compound, symmetry, case, theory, result, expt.
BaFe₄GdO₇, "P2₁, No. 4", -, r2SCAN+U, bulk elastic modulus 113 GPa, -
Cu₂PSe₄, "I4̄2m, No. 121", -, DFT (r2SCAN), magnetic moment per atom 0.00 μB/atom, -
La₄Ni₃Sb₈, "I4̄2m, No. 121", -, r2SCAN+rVV10, mean atomic volume 25.7 Å³ per atom, -
BiO₆Sr₂Tm, "P2₁/c, No. 14", (1 1 1̄) face, DFT (r2SCAN), surface energy per unit area 1.19 J/m^2, -
SSc₂, "P4/nmm, No. 129", -, DFT (r2SCAN), bulk elastic modulus 79 GPa, -
Mg2SeS, Pna21, "temperature: 600, bands: hse06, carriers: electrons, doping: 19", r2SCAN's bands fitted to HSE06's (with spin-orbit coupling), "HSE06 band gap of the underlying bands, including spin–orbit coupling 3.94 eV", -
zinc-blende AlAs, F-43m, -, r2SCAN+rVV10, "lattice thermal conductivity along the a axis at 300 K from the Boltzmann transport equation with r2SCAN 100.20 W/m-K; lattice thermal cond. κ_latt ∥ b (T = 300 K, r2SCAN, Boltzmann eq.) 100.20 W/m-K; c-axis lattice thermal conductivity at 300 K from the Boltzmann transport equation with r2SCAN 100.20 W/m-K; phonon MFP at 50% of cumulative κ_L at 300 K from the Boltzmann transport equation with r2SCAN 385.4 nm; mean κ_lat at 300 K with no phonon–isotope scattering (r2SCAN phonon BTE) 100.20 W/m-K; four-phonon (4ph) share of scattering among the phonons responsible for heat transport at 300 K from the Peierls–Boltzmann equation in r2SCAN 17.7 %", "thermal conductivity = 0.8 W/(cm K) (zincblende), thermal conductivity = 91 W/(m K) (300 K, handbook value)"
LiSc3S4, Cmmm, -, r2SCAN with the coupling to phonons, "electronic heat capacity coefficient calculated with r2SCAN, after any correction for spin-orbit interaction 9.88 mJ/(mol K²)", -
O₃PdSr₂, "Immm, No. 71", -, G0W0@r2SCAN, onset energy of fast electron-initiated impact ionization (G0W0) 9.96 eV; calculated G0W0 band gap used for the impact ionization rates 2.17 eV; G_0W_0 lifetime τ_e at E − E_CBM = 15 eV 1.27 fs, -
α-MnMoO4, C2/m, -, r2SCANh, formation energy from the elements -2.16 eV per atom, "formation enthalpy = -284.8 kcal/mol (298 K, solution calorimetry)"
Cd₄MgSe₅, "P3m1, No. 156", -, "HSE06, of the electrons alone, at long wavelengths", n_max − n_min 0.003; refractive index (RI) 2.365, -
Ga₃Te, "R3̄m, No. 166", -, DFT (PBEsol), formation energy from the elements -0.04 eV per atom, -
Cu₂HgS₄Si, "I4̄2m, No. 121", -, r2SCAN+rVV10, "lattice thermal conductivity along the a axis at 300 K from the Boltzmann transport equation with r2SCAN 1.86 W/m-K; lattice thermal cond. κ_latt ∥ b (T = 300 K, r2SCAN, Boltzmann eq.) 1.86 W/m-K; c-axis lattice thermal conductivity at 300 K from the Boltzmann transport equation with r2SCAN 0.94 W/m-K; phonon MFP at 50% of cumulative κ_L at 300 K from the Boltzmann transport equation with r2SCAN 43.8 nm; mean κ_lat at 300 K with no phonon–isotope scattering (r2SCAN phonon BTE) 1.56 W/m-K; four-phonon (4ph) share of scattering among the phonons responsible for heat transport at 300 K from the Peierls–Boltzmann equation in r2SCAN 31.4 %", -
MgGa10O16, R3m, -, DFT (r2SCAN), mean atomic volume 10.4 Å³ per atom, -
Ag₂BeSiTe₄, "I4̄, No. 82", -, DFT (r2SCAN), "lattice thermal conductivity along the a axis at 300 K from the Boltzmann transport equation with r2SCAN 1.66 W/m-K; lattice thermal cond. κ_latt ∥ b (T = 300 K, r2SCAN, Boltzmann eq.) 1.66 W/m-K; c-axis lattice thermal conductivity at 300 K from the Boltzmann transport equation with r2SCAN 1.42 W/m-K; phonon MFP at 50% of cumulative κ_L at 300 K from the Boltzmann transport equation with r2SCAN 57.8 nm; mean κ_lat at 300 K with no phonon–isotope scattering (r2SCAN phonon BTE) 1.60 W/m-K; four-phonon (4ph) share of scattering among the phonons responsible for heat transport at 300 K from the Peierls–Boltzmann equation in r2SCAN 19.5 %", -
AuF₆Ni, "P1̄, No. 2", -, Boltzmann equation in r2SCAN, "relative coherence contribution to the lattice thermal conductivity at 300 K (BTE, r2SCAN) 7.45 %; mean phonon Γ/ω at 300 K (r2SCAN BTE) 3.28 %", -
CaNdAl3O7, Cmm2, -, DFT (r2SCAN), shear modulus 61 GPa; elastic modulus 157 GPa, -
Pd₆Rh₇, "R3̄m, No. 166", -, DFT (r2SCAN), volumetric mass density 11.46 g/cm^3; formation energy with respect to competing phases 241 meV/atom; cohesive energy E_c 4.58 eV per atom; density of states at the Fermi energy 1.22 per eV per atom, -
ZnGaAsS, R3m, "temperature: 300, grain: 20", "Boltzmann equation in PET-MAD, on a structure that the potential relaxed and DFT didn't", "κ_C/(κ_P + κ_C) at 300 K (phonon BTE, ML potential) 0.68 %; fraction of the scattering of heat-carrying phonons arising from four-phonon (4ph) processes at 300 K in a Boltzmann transport calculation with a machine learning interatomic potential (MLIP) 10.0 %; phonon mean-free-path at a normalised accumulated thermal conductivity of 0.5 at 300 K (Peierls–Boltzmann equation, ML interatomic potential) 184.1 nm; MLIP lattice thermal conductivity in the a direction at 300 K from the phonon BTE 19.46 W/m-K; bb component of the lattice thermal conductivity tensor at 300 K (BTE with MLIP force constants) 19.46 W/m-K; c-axis κ_lat at 300 K from Boltzmann transport with a machine-learned force field 19.42 W/m-K", -
AlCa₇O₂Tl₂, "Amm2, No. 38", (0 1 0) face, r2SCAN+rVV10, work function Φ 2.98 eV, -
LiMgAs, F-43m, -, r2SCAN+rVV10, mean atomic volume 19.4 Å³ per atom, -
AsLa₃O, "Pm3̄m, No. 221", (3 1 0) face, r2SCAN+rVV10, surface energy per unit area 0.78 J/m^2, -
Al₂Mo₃Nb₃, "R32, No. 155", -, isotropic Eliashberg theory in r2SCAN, isotropic Eliashberg T_c 11.1 K, -
antifluorite Li2Te, Fm-3m, -, HSE06 with spin-orbit coupling, HSE06 direct–fundamental gap difference including SOC 0.87 eV; spin–orbit lowering of the HSE06 gap E_g 0.29 eV, -
Cu2GaAlO4, P-3m1, -, DFT (r2SCAN), mean atomic volume 10.4 Å³ per atom, -
DyIr₂Zr₃, "Pmc2₁, No. 26", -, DFT (r2SCAN), shear modulus 34 GPa; elastic modulus 93 GPa, -
CuMgInTe3, Cc, "temperature: 300, grain: 20", DFT (r2SCAN), c-axis lattice thermal conductivity at 300 K from the Boltzmann transport equation with r2SCAN 5.79 W/m-K, -
Ga₆Pt₄Y, "P6̄m2, No. 187", -, DFT (r2SCAN), magnetic moment per atom 0.00 μB/atom, -
GaGe₂NaO₆, "C2/c, No. 15", -, r2SCANh, magnetic moment per atom 0.00 μB/atom, -
AlGaO₃, "R3̄, No. 148", temperature: 300, hybrid DFT (HSE06), "component of the lattice thermal conductivity tensor along c at 300 K (DFT-HSE06, BTE) 16.72 W/m-K", -
Ag2CuTaTe4, P-42m, -, DFT (r2SCAN), r2SCAN Boltzmann-transport lattice thermal conductivity κ_l along the best-conducting direction at 300 K 3.26 W/m-K, -
BaCa₂P₂, "P3̄m1, No. 164", -, r2SCAN+rVV10, magnetic moment per atom 0.00 μB/atom, -